crystal & space group & system & theory & remark & result & measured \\
\hline
AlB2-type hafnium diboride & - & +2.25% biaxial strain in the (10-10) plane & HSE06 hybrid DFT & - & computed electronic band gap 0.00 eV & unstrained HfB2 (P6/mmm): band gap 0 eV (a metal, no gap) \\
gallium(III) antimonide & - & -2% biaxial strain in the (001) plane & optB86b-vdW & without LO-TO splitting & top zone-centre optical mode 221 cm⁻¹ & unstrained GaSb (zinc blende, F-43m): highest zone-centre phonon 225.6 cm⁻¹ (Raman scattering) \\
tetragonal HfZrZnIn intermetallic & I4/mmm, tetragonal & at 15 GPa & r2SCAN+SOC & - & DOS within ~0.2 eV of E_F 0.703 states/eV per atom & - \\
rhombohedral Ca2RhAl3 intermetallic & R-3m, rhombohedral & - & r2SCAN+SOC & - & computed electronic band gap 0.00 eV & - \\
K2CdSiSe4 & I-42m & - & DFT (PBEsol) & - & elastic tensor component C33 74.99 GPa; elastic tensor component C44 8.73 GPa; VRH Poisson's ratio 0.282; polycrystalline longitudinal sound velocity 3.115 km s⁻¹; transverse acoustic velocity v_T in polycrystalline form 1.715 km s⁻¹; Debye temperature from elastic constants 191.2 K & - \\
CaGaAlTe4 & P4/nbm & - & PET-OMat-S+D3(BJ) (machine-learned potential) & - & lowest zone-center optical phonon frequency (negative if imaginary) 50.60 cm⁻¹ & - \\
tetragonal WTiGeSi3 & P4mm, tetragonal & - & r2SCAN meta-GGA & - & intrinsic resistivity at 300 K 17.4 μΩ·cm & - \\
Ir & R-3m & - & GFN1-xTB (tight binding) & without LO-TO splitting & top zone-centre optical mode 124 cm⁻¹ & - \\
tetragonal LaGa6Zn intermetallic & P4/mmm, tetragonal & - & DFT (PBEsol) & without LO-TO splitting & top zone-centre optical mode 253 cm⁻¹ & - \\
tetragonal lanthanum yttrium platinum oxide La2Y2Pt2O & I4/mmm, tetragonal & - & DFT (PBEsol) & - & lowest zone-center optical phonon frequency (negative if imaginary) 51.93 cm⁻¹; phonon-induced electrical resistivity parallel to the basal plane at 300 K 42.23 μΩ·cm; phonon-limited electrical resistivity ρ_c at 300 K 80.28 μΩ·cm; electron-phonon coupling strength λ 0.502; mean free path of electrons at 300 K 4.164 nm & - \\
cubic Hf3Zn intermetallic & Pm-3m, cubic & - & SG4 & - & ΔE_f -0.09 eV atom⁻¹ & - \\
rhombohedral zinc titanium lead oxide Zn2TiPbO6 & R3, rhombohedral & - & DFT (PBEsol) & - & average volume per atom 11.2 Å^3/atom & - \\